Simulation summary

Crystal, Symmetry, Case, Theory, Remark, Result, experimental value
Nb5Al2C3, R-3m, -, DFT-PBEsol, -, volume 13.7 Å³/atom, -
Ba3ZrTi2Se9, #99, -, DFT-PBEsol, -, lattice constant a 5.066 Å; lattice constant c 15.22 Å; density 5.565 g/cm³; mean distance to the nearest neighbour 2.687 Å; shortest distance from Zr to its first shell of neighbours 2.509 Å; longest distance from Zr to its first shell of neighbours 2.771 Å, -
AuAlSn2, #164, -, DFT-PBE, doubtful: it includes the strain energy of another functional's geometry, formation energy -0.08 eV/atom, -
chromium sulfur bromide, -, "atomically thin sheet, +2.4% uniaxial strain in its plane, at right angles to a shortest lattice vector, other dimensions held", PBEsol+U, -, electron affinity 6.08 eV, -
NbTa2ReSe8, #156, -, rev-vdW-DF2, -, formation energy -0.65 eV/atom, -
V3C2, Pnma, -, DFT (LDA), doubtful: it includes the strain energy of another functional's geometry, formation energy -0.52 eV/atom, -
CoFe, #187, -, SevenNet-l3i5 (machine-learned potential), -, lowest optical phonon at the zone centre (negative if imaginary) 134.2 cm⁻¹, -
WMoO6, P4/nmm, +1% biaxial strain in the (001) plane, DFT-PBE, -, calculated band gap 0.18 eV, -
B2 NiMn, Pm-3m, on the lattice of NiAl, DFT-PBEsol, -, bulk modulus 183 GPa, -
Na3SI, #146, on the lattice of Ag3SI, GW (G0W0 from PBE), -, calculated band gap 4.72 eV, -
wurtzite lithium fluoride, -, -2% biaxial strain in the (0001) plane, DFT-PBEsol, -, lowest optical phonon at the zone centre (negative if imaginary) 131.4 cm⁻¹; mean electronic relative permittivity 1.911; long-wavelength refractive index (mean over directions) 1.382; birefringence (extraordinary less ordinary index) 0.005, "unstrained LiF (Fm-3m): electronic permittivity = 1.9 (from n squared), refractive index = 1.4 (at 1000 nm)"
ordered Al0.5In1.5O3, #146, -1.6% biaxial strain in the (11-20) plane, SevenNet-l3i5 (machine-learned potential), -, volume 11.7 Å³/atom, -
cuprite-type argentous oxide, -, -, DFT-HSE06, -, calculated band gap 1.24 eV, band gap = 1.2 eV (300 K)
Ti5Te4, I4/m, -, PBE+SOC, -, density of states within about 0.2 eV of the Fermi level 0.783 states/eV per atom, -
Hf4CN3, #166, +2% uniaxial strain along [0001], DFT-PBEsol, -, lattice constant a 3.183 Å; lattice constant c 31.91 Å; density 13.66 g/cm³; mean distance to the nearest neighbour 2.256 Å; shortest distance from N to its first shell of neighbours 2.255 Å; longest distance from N to its first shell of neighbours 2.306 Å, -
zinc-blende Si0.5Ge0.5, #216, +2% uniaxial strain along [111], DFT (LDA), without LO-TO splitting, highest zone-center phonon 414 cm-1, "Si0.5Ge0.5 (diamond-type random alloy, Fd-3m): highest zone-centre phonon = 490 cm⁻¹ (film, 300 K, Raman scattering)"
ordered MoS1.5Se0.5, -, "atomically thin sheet, +2% biaxial strain in its plane", DFT-PBE, -, calculated band gap 1.18 eV, -
BeCd2HgTe4, #6, -0.75% biaxial strain in the (010) plane, AM05, -, hole mass (harmonic mean over directions) 0.162 m_e, -
BaSnZrNbO6, #99, -, SevenNet-0 (machine-learned potential), -, lowest optical phonon at the zone centre (negative if imaginary) -128.5 cm⁻¹, -
ordered Hf0.5Ti0.5NbO4, #35, "+3% uniaxial strain along [001], other dimensions held", MACE-MPA-0 (machine-learned potential), -, "energy relative to the unstrained cell 9.800 meV/atom; uniaxial stress, positive in tension 8.367 GPa", -
tetragonal La2CoO4, #139, -, vdW-DF2, doubtful: it includes the strain energy of another functional's geometry, formation energy -2.91 eV/atom, -
scandium tantalate, #119, -1.5% uniaxial strain along [100], AM05, -, calculated smallest direct gap 2.937 eV, -
HfTiS2Se2, P3m1, -, PBE+D3(BJ), -, density 5.858 g/cm³; mean distance to the nearest neighbour 2.521 Å; lattice constant a 3.552 Å; lattice constant c 11.63 Å; mean distance from the Ti site to its 6 nearest neighbours 2.507 Å, -
ordered LaAl1.5In0.5, #25, -1% biaxial strain in the (001) plane, DFT-PBEsol, -, longest distance from In to its first shell of neighbours 2.780 Å; strain normal to the (001) plane 0.549 %, -